1. Sr₂SnO₄ (No. 14), +1.6% uniaxial strain along [010]: SevenNet-0 (machine-learned potential) volume 17.2 Å³/atom
2. TiMo₂Si₃Ge₃ (No. 5): GGA-PBEsol volume 14.2 Å³/atom
3. In5GaAs2Sb4 (Cm), -0.5% biaxial strain in the (010) plane: GGA-PBEsol volume 31.2 Å³/atom
4. Zr2CuAu3 (P4mm): GGA-PBEsol volume 17.5 Å³/atom
5. CH₃F₂NOS (No. 2), at 0.5 GPa: r²SCAN+D3(BJ) volume 10.6 Å³/atom
6. Ca₃SiO (No. 62): HSE volume 20.9 Å³/atom; vs expt.: volume 20.98 Å³/atom (diffraction)
7. YAg₅ (No. 12): r²SCAN volume 19.3 Å³/atom
8. Y₄LuP₅ (No. 87), +1% biaxial strain in the (001) plane: GGA-PBEsol volume 22.0 Å³/atom
9. Sr₃MgO₄ (No. 221): HSE volume 15.6 Å³/atom
10. La2Fe17 (R-3m), +2% biaxial strain in the (0001) plane: MACE-MPA-0 (machine-learned potential) volume 14.6 Å³/atom
11. Ta₄Co₅P₅ (No. 82), at 4 GPa: PET-OMat-S (machine-learned potential) volume 14.6 Å³/atom
12. WAs₂ (No. 36): OFR2 volume 17.0 Å³/atom